Calculated properties

| Compound | Symmetry | System | Method | Remark | Result | measured |
|---|---|---|---|---|---|---|
| perovskite Ti3AlC | - | - | DFT (PBEsol) | - | density of states within about 0.4 eV of the Fermi level 0.654 states/eV per atom; shear modulus (Hill average) 108.6 GPa; Young's modulus (Hill average) 266.7 GPa; elastic constant C11 347.7 GPa; elastic constant C12 71.67 GPa; elastic constant C44 92.39 GPa | shear modulus 83.4 GPa (powder), Young's modulus 208.9 GPa (powder) |
| Co3RhFe2Ga2 | Fmmm | - | DFT (PBEsol) | - | net moment 1.2 μB per atom | - |
| trigonal SrBiAsO6 | P312 | - | r2SCAN+D3(BJ) | - | lowest optical phonon at the zone centre (negative if imaginary) 108.4 cm⁻¹; mean electronic relative permittivity 3.820; long-wavelength refractive index (mean over directions) 1.954; birefringence (extraordinary less ordinary index) -0.315 | - |
| tetragonal Ti4MoCo3 | P4/mmm | - | r2SCAN meta-GGA | - | lowest optical phonon at the zone centre (negative if imaginary) 75.96 cm⁻¹ | - |
| hexagonal KCdSb | P63/mmc | - | HSE06 hybrid DFT | - | theoretical band gap 0.7 eV | - |
| C15 NbCr2 | - | - | LAK | - | volume 14 Å³ per atom | volume 14.13 Å³/atom (diffraction) |
| Hf6PtAl2 | P-62m | at 4 GPa | DFT (PBEsol) | - | lowest optical phonon at the zone centre (negative if imaginary) 83.83 cm⁻¹ | - |
| hexagonal PdNiP | P-62m | - | r2SCAN meta-GGA | - | density of states within about 0.2 eV of the Fermi level 0.588 states/eV per atom | - |
| trigonal Ga4Al2As5Sb | P3m1 | - | r2SCAN meta-GGA | - | lattice constant a 4.054 Å; lattice constant c 20.11 Å; density 4.811 g/cm³; mean distance to the nearest neighbour 2.476 Å | - |
| tetragonal RbAg2CuS2 | I4/mmm | - | HSE06 hybrid DFT | without LO-TO splitting | top optical phonon 420 cm⁻¹ | - |
| tetragonal AgV2Ga4 | I4/mmm | - | PBEsol+SOC | - | density of states within about 0.2 eV of the Fermi level 0.616 states/eV per atom | - |
| orthorhombic HfZrCr2Mo2 | Imm2 | - | PET-OMat-S (machine-learned potential) | - | shear modulus (Hill average) 59.54 GPa; Young's modulus (Hill average) 160.6 GPa; highest zone-centre vibration of the computed cell 336.1 cm⁻¹; energy of mixing from HfZrCr4 and HfZrMo4 in the F-43m structure 19.66 meV/atom; Poisson's ratio (Hill average) 0.348; longitudinal speed of sound in a polycrystal 5.215 km/s | - |
| monoclinic Ba2Sr2Ag4Sb3As | Cm | - | HSE06 hybrid DFT | - | energy of mixing from BaSrAg2Sb2 and BaSrAg2As2 in the P-3m1 structure 8.481 meV/atom | - |
| tetragonal CoSi2 | I4/mcm | pressure: 4.5 GPa | HSE06 hybrid DFT | - | density of states within about 0.2 eV of the Fermi level 0.235 states/eV per atom | - |
| rhombohedral HgZn3SeTe3 | R3m | - | r2SCAN+D3(BJ) | - | theoretical band gap 0.3 eV | - |
| cubic MnNi7 | Fm-3m | -1.5% biaxial strain parallel to (001) | r2SCAN meta-GGA | without LO-TO splitting | top optical phonon 330 cm⁻¹ | - |
| hexagonal YCu2Al3 | P6/mmm | - | PET-OMAD-S (machine-learned potential) | without LO-TO splitting | top optical phonon 452 cm⁻¹ | - |
| hexagonal CaAuSb | P63mc | uniaxial strain ∥ [1-100]: +1.2% | HSE06 hybrid DFT | - | density of states within about 0.2 eV of the Fermi level 0.016 states/eV per atom; energy relative to the unstrained cell 1.087 meV/atom; uniaxial stress, positive in tension 1.138 GPa | - |
| monoclinic Ga4TiO8 | C2/m | - | r2SCAN meta-GGA | - | volume 11 Å³ per atom | - |
| rhombohedral Zr2CSb | R-3m | - | PET-OMat-S (machine-learned potential) | - | lowest optical phonon at the zone centre (negative if imaginary) 84.13 cm⁻¹ | - |
| tetragonal V2Sn | I4/mmm | - | r2SCAN+D3(BJ) | - | energy of formation -0.1 eV per atom | - |
| BaSn2O3 | C2/c | - | vdW-DF2 | - | transverse speed of sound in a polycrystal 1.845 km/s; elastic Debye temperature 215.3 K | - |
| tetragonal RhCu | P4/mmm | - | DFT-LDA | - | net moment 0.0 μB per atom | - |
| hexagonal CaYPt4In2 | P-6m2 | - | DFT (PBEsol) | - | lowest optical phonon at the zone centre (negative if imaginary) 54.81 cm⁻¹; resistivity from phonons at 300 K (in the basal plane) 13.95 μΩ cm; resistivity from phonons at 300 K (along c) 21.23 μΩ cm; electron-phonon coupling constant λ 0.259; electrons' mean free path at 300 K 10.78 nm | - |